DFT results

DFT (r2SCAN) run on CsLiSnAs2 in I-4m2 finished: computed lowest direct bandgap = 0.41 eV
hybrid DFT (HSE06) run on Rb2AgIrBr6 in R-3m finished: computed lowest direct bandgap = 2.38 eV
r2SCAN+U run on dimanganese trioxide in R-3 finished: computed lowest direct bandgap = 1.42 eV; vs expt.: Mn2O3 (ζ, perovskite, P-1): band gap 0.45 eV (direct)
hybrid DFT (HSE06) run on Li2MgSiS4 in Pmn21 finished: computed lowest direct bandgap = 4.50 eV
DFT (r2SCAN) run on LuYAl2O6 in Pmc21 finished: computed lowest direct bandgap = 6.53 eV
hybrid DFT (HSE06) run on Rb2Ag(CN)2 in P-1 finished: computed lowest direct bandgap = 3.22 eV
hybrid DFT (HSE06) run on Na2PtH4 in I4/mmm finished: computed lowest direct bandgap = 3.24 eV
hybrid DFT (HSE06) run on CsZnSb in P-6m2 finished: computed lowest direct bandgap = 1.29 eV
hybrid DFT (HSE06) run on ordered MoSe0.5S1.5 in P21/m finished: computed lowest direct bandgap = 1.92 eV
hybrid DFT (HSE06) run on Li3PO2F4 in Ama2 finished: computed lowest direct bandgap = 8.42 eV, volumetric mass density = 2.13 g/cm^3, formation energy ΔEcp relative to the most competing phases = 39 meV/atom
r2SCAN+U run on indium orthovanadate in Cmcm finished: computed lowest direct bandgap = 3.62 eV
DFT (r2SCAN) run on CsMnVS4 in I-4 finished: computed lowest direct bandgap = 1.17 eV
hybrid DFT (HSE06) run on cubic perovskite CsHgF3 in Pm-3m finished: computed lowest direct bandgap = 4.74 eV, volumetric mass density = 6.61 g/cm^3
hybrid DFT (HSE06) run on AgAlSnS4 in Imma finished: computed lowest direct bandgap = 1.46 eV
hybrid DFT (HSE06) run on NaLiTe in F-43m finished: computed lowest direct bandgap = 3.35 eV
hybrid DFT (HSE06) run on Rb2Sr4PbBi2 in I4/mmm finished: computed lowest direct bandgap = 0.91 eV
HSEsol run on AgAlS2 in R-3m finished: computed lowest direct bandgap = 2.00 eV, volumetric mass density = 4.90 g/cm^3, formation energy ΔEcp relative to the most competing phases = 88 meV/atom; vs expt.: AgAlS2 (chalcopyrite, I-42d): band gap 3.13 eV, density 3.94 g/cm³
hybrid DFT (HSE06) run on barium aluminum borate difluoride in P-62c finished: computed lowest direct bandgap = 8.40 eV; vs expt.: optical gap 7.52 eV (UV absorption edge)
r2SCAN+rVV10 run on lutetium sesquitelluride in R-3m finished: computed lowest direct bandgap = 2.02 eV
hybrid DFT (HSE06) run on BaMgSiSe4 in Ama2 finished: computed lowest direct bandgap = 3.40 eV
DFT (PBE) run on Li2ZnSi in F-43m finished: computed lowest direct bandgap = 1.31 eV
hybrid DFT (HSE06) run on AgAl3S5 in P21 finished: computed lowest direct bandgap = 3.49 eV
hybrid DFT (HSE06) run on Sc(SO4)Br in Pnma finished: computed lowest direct bandgap = 4.90 eV
DFT (r2SCAN) run on LiZr2N3 in R-3m finished: computed lowest direct bandgap = 1.99 eV